Computed values

Crystal & Space group & Case & Theory & Bulk modulus K [GPa] & measured \\
\hline
face-centered cubic Be & - & - & PBEsol & 121 & Be (P63/mmc): bulk modulus = 119 GPa (isothermal) \\
SrBaTi2O6 & P4/mmm & - & rigid-ion Morse (force field) & 165 & - \\
α-Sn & Fd-3m & - & PBEsol & 42 & bulk modulus = 43 GPa (diamond cubic (alpha)) \\
ordered CuCl0.2Br0.8 & #139 & - & PBEsol+D3 & 75 & - \\
ordered SnS0.5Se0.5 & #166 & - & LDA & 61 & - \\
ordered Ga0.5Al0.5Bi & #160 & same cell size and shape as GaAlSb2 & PBEsol & 66 & - \\
Cs4AgInH8 & Cmmm & - & PET-OMAD-S (machine-learned potential) & 11 & - \\
cubic GaAs & - & - & revPBE+D3(BJ) & 71 & bulk modulus = 75 GPa (cubic) \\